Computed values

Pb3Se2I2 in C2/m | DFT-HSE06 | computed least direct gap: 1.72 eV | computed band gap with spin-orbit coupling: 1.08 eV | computed least direct gap with spin-orbit coupling: 1.10 eV
F5O7V6 in Pm | DFT-HSE06 | computed least direct gap: 0.77 eV
FeGaRhTi in F-43m | DFT-HSE06 | computed least direct gap: 0.34 eV
As4Ca3In2 in C2/c | DFT-HSE06 | computed least direct gap: 1.31 eV | computed band gap with spin-orbit coupling: 1.28 eV
Ba2F2GeS3 in Pnma | DFT-HSE06 | computed least direct gap: 4.02 eV | computed band gap with spin-orbit coupling: 3.77 eV
FeNa2S2 in Ibam | DFT-HSE06 | computed least direct gap: 2.31 eV
C12H8O2S in P21 | r²SCAN+rVV10 | computed least direct gap: 3.27 eV
C10H15As5Cu2FeI2 in P-1 | DFT-HSE06 | computed least direct gap: 2.56 eV | computed band gap with spin-orbit coupling: 2.41 eV | computed least direct gap with spin-orbit coupling: 2.41 eV
ordered CdTe0.75Se0.25 in Pmm2 | GW (G₀W₀@r²SCAN) | computed least direct gap: 1.60 eV | quasiparticle weight at valence top: 0.77 | quasiparticle weight at conduction bottom: 0.80 | computed band gap with spin-orbit coupling: 1.39 eV | computed least direct gap with spin-orbit coupling: 1.39 eV
MoN3Pu in P21/m | DFT-HSE06 | computed least direct gap: 0.92 eV
Cs3Mg2PuBr9 in P-3m1 | r²SCAN+U | computed least direct gap: 0.30 eV | computed band gap with spin-orbit coupling: 0.00 eV
Mo2Na2O10U in P212121 | DFT-r2SCAN | computed least direct gap: 2.66 eV | computed band gap with spin-orbit coupling: 2.45 eV
F6K2Sn in P-3m1 | DFT-HSE06 | computed least direct gap: 7.86 eV | computed band gap with spin-orbit coupling: 7.86 eV | computed least direct gap with spin-orbit coupling: 7.86 eV
CaGeMn in P4/nmm | GW (G₀W₀@HSE06) | computed least direct gap: 0.76 eV | computed band gap with spin-orbit coupling: 0.72 eV | quasiparticle weight at valence top: 0.74 | quasiparticle weight at conduction bottom: 0.75
Cl in Cmce | DFT-HSE06 | computed least direct gap: 3.80 eV | computed band gap with spin-orbit coupling: 3.80 eV
BaBi2Mn2 in I4/mmm | DFT-HSE06 | computed least direct gap: 0.89 eV
Bi2C4O6 in C2/m | GW (G₀W₀@r²SCAN) | computed least direct gap: 4.58 eV | quasiparticle weight at valence top: 0.78 | quasiparticle weight at conduction bottom: 0.79 | computed band gap with spin-orbit coupling: 4.25 eV | computed least direct gap with spin-orbit coupling: 4.53 eV
Ba2IrO5 in Pnma | DFT-HSE06 | computed least direct gap: 2.08 eV
AgBrF3 in P1 | DFT-HSE06 | computed least direct gap: 1.82 eV
LaMnN4Sr in P21/m | DFT-r2SCAN | computed least direct gap: 1.44 eV
Ba3S7Ti2 in I4/mmm | DFT-r2SCAN | computed least direct gap: 0.35 eV
Ca3I8Mn in R-3m | r²SCAN+U+rVV10 | computed least direct gap: 3.30 eV | computed band gap with spin-orbit coupling: 3.14 eV
NO2SrTa in Cc | DFT-HSE06 | computed least direct gap: 2.32 eV | computed band gap with spin-orbit coupling: 2.24 eV | computed least direct gap with spin-orbit coupling: 2.24 eV [observed: NO2SrTa (perovskite, I4/mcm): optical gap 2.1 eV (powder, from absorption onset wavelength, diffuse reflectance); NO2SrTa (tetragonal perovskite, I4/mcm): band gap 2.1 eV (powder, diffuse reflectance)]
Mg10Si3O14F4 in Pnnm | DFT-HSE06 | computed least direct gap: 6.99 eV | computed band gap with spin-orbit coupling: 6.96 eV
O6RuSbSr in P312 | DFT-HSE06 | computed least direct gap: 2.68 eV
Ba2Cu3O4I2 in I4/mmm | DFT-HSE06 | computed least direct gap: 2.19 eV
SrHPO3·H2O in P21/c | DFT-HSE06 | computed least direct gap: 7.68 eV | computed band gap with spin-orbit coupling: 7.65 eV
Se4Sr2Zr in Pbam | DFT-HSE06 | computed least direct gap: 1.65 eV | computed band gap with spin-orbit coupling: 1.60 eV
Cl3Cs3O8S2Sn2 in C2/m | DFT-HSE06 | computed least direct gap: 4.37 eV | computed band gap with spin-orbit coupling: 3.94 eV | computed least direct gap with spin-orbit coupling: 4.33 eV
KGaPH in P3m1 | DFT-r2SCAN | computed least direct gap: 2.33 eV
Cs2LiScAt6 in Fm-3m | r²SCAN+rVV10 | computed least direct gap: 2.07 eV | computed band gap with spin-orbit coupling: 1.61 eV | computed least direct gap with spin-orbit coupling: 1.61 eV
AgNpScSe4 in Imma | DFT-HSE06 | computed least direct gap: 1.89 eV